| Crystal | Symmetry | Case | Theory | Remark | Highest Γ-point phonon frequency [cm-1] | measured |
|---|---|---|---|---|---|---|
| K2CuBiBr6 | Fm-3m | at 1 GPa | DFT-PBE | without LO-TO splitting | 182 | - |
| CuPt-ordered In<sub>0.5</sub>Ga<sub>0.5</sub>Sb | - | biaxially strained by -2.4% in the (0001) plane | DFT-PBEsol | without LO-TO splitting | 211 | - |
| trigonal MoN<sub>2</sub>V | P-3m1, No. 164 | - | DFT-r2SCAN | without LO-TO splitting | 621 | - |
| hexagonal boron monophosphide | P6<sub>3</sub>/mmc, No. 194 | - | DFT (LDA) | without LO-TO splitting | 991 | BP (zinc blende, F-43m): highest zone-centre phonon 794 cm⁻¹ (300 K, Raman scattering) |
| hexagonal CrN<sub>3</sub>Ti<sub>4</sub> | P6<sub>3</sub>/mmc, No. 194 | - | PET-OMat-S (machine-learned potential) | without LO-TO splitting | 577 | - |
| rhombohedral Ca<sub>2</sub>O<sub>7</sub>Zn<sub>5</sub> | R3m, No. 160 | - | rigid-ion Morse (force field) | without LO-TO splitting | 721 | - |
| trigonal Hf<sub>2</sub>P<sub>2</sub>S | P-3m1, No. 164 | - | DFT-PBEsol | without LO-TO splitting | 342 | - |
| zincblende gallium monoarsenide | F-43m, No. 216 | +3% strain along [110], no Poisson relaxation | DFT-PBE | without LO-TO splitting | 250 | unstrained GaAs (F-43m): highest zone-centre phonon 268.2 cm⁻¹ (far-infrared ellipsometry) |
| trigonal NbO<sub>6</sub>Ta<sub>2</sub> | P-3m1, No. 164 | biaxially strained by -1.2% in the (0001) plane | CHGNet 0.3.0 (machine-learned potential) | without LO-TO splitting | 536 | - |
| rhombohedral La<sub>2</sub>NP | R-3m, No. 166 | biaxially strained by +1% in the (0001) plane | PET-OMAD-S (machine-learned potential) | without LO-TO splitting | 396 | - |
| orthorhombic GeTlY | Cmcm, No. 63 | - | MACE-MPA-0 (machine-learned potential) | without LO-TO splitting | 136 | - |
| cubic iridium triantimonide | Im-3, No. 204 | -2.4% [111] uniaxial strain | DFT-r2SCAN | without LO-TO splitting | 216 | - |
| cubic GeTa | F-43m, No. 216 | - | DFT-PBEsol | without LO-TO splitting | 243 | - |
| GeSSe | - | 2D form | DFT-PBEsol | without LO-TO splitting | 359 | - |
| orthorhombic Ge<sub>2</sub>O<sub>6</sub>Sn | C222, No. 21 | - | SevenNet-0 (machine-learned potential) | without LO-TO splitting | 964 | - |
| rhombohedral ordered Mg<sub>0.5</sub>Hg<sub>0.5</sub>S | R3m, No. 160 | biaxially strained by -3% in the (0001) plane | PET-MAD-S 1.6 (machine-learned potential) | without LO-TO splitting | 349 | - |